DFT results

Q: What does SevenNet-0 (machine-learned potential) give for YZrTiNi9 (space group No. 160)?
A: The mean atomic volume is 13 Å3/atom.

Task: estimate the HISS result for MnFeZn2 (space group No. 139) (at 3 GPa).
Answer: mean atomic volume 14 Å3/atom

Q: What does PBEsol give for BeZn2SSe2 (space group Imm2)?
A: The mean atomic volume is 19 Å3/atom.

Task: estimate the BEEF-vdW result for Ge6Se5Te (space group No. 12) (+0.5% uniaxial strain along [010]).
Answer: mean atomic volume 25 Å3/atom

Q: What does r2SCAN give for Mo3GaC2 (space group No. 194)?
A: The mean atomic volume is 12 Å3/atom.

Task: estimate the HSE06 result for Ta6W5Nb (space group No. 71) (-1% biaxial strain in the (001) plane).
Answer: mean atomic volume 17 Å3/atom

Q: What does PET-OMAD-S+D3(BJ) (machine-learned potential) give for ScInS3 (space group No. 36)?
A: The mean atomic volume is 22 Å3/atom.

Q: What does vdW-DF-cx give for H4FeO2Cl2 (space group C2/m) (+3% uniaxial strain along [001])?
A: The mean atomic volume is 12 Å3/atom.
Experiment gives unstrained H4FeO2Cl2 (C2/m) a volume of 12.57 Å³/atom (diffraction).

Q: What does r2SCAN give for Ag2CdSiS3Te (space group No. 7)?
A: The mean atomic volume is 25 Å3/atom.

Q: What does PBEsol give for Ge3Si2C (space group P3m1) (+2% biaxial strain in the (10-10) plane)?
A: The mean atomic volume is 19 Å3/atom.

Q: What does HSE06+D3 give for C8H6N2O2S4 (space group No. 2) (at 1 GPa)?
A: The mean atomic volume is 12 Å3/atom.
Experiment gives C8H6N2O2S4 (P-1) at ambient pressure a volume of 12.81 Å³/atom (298 K, diffraction).

Task: estimate the MACE-MPA-0 (machine-learned potential) result for BaSc2Te4O12 (space group P-1).
Answer: mean atomic volume 18 Å3/atom

Task: estimate the PET-OMat-S (machine-learned potential) result for MnTaMoIr (space group No. 131).
Answer: mean atomic volume 15 Å3/atom

Task: estimate the PBEsol result for Sb2GaP2As (space group No. 44).
Answer: mean atomic volume 26 Å3/atom

Q: What does HSE06 give for NbCu2Al (space group No. 225)?
A: The mean atomic volume is 14 Å3/atom.

Q: What does HSE06 give for V5Se4 (space group No. 87)?
A: The mean atomic volume is 15 Å3/atom.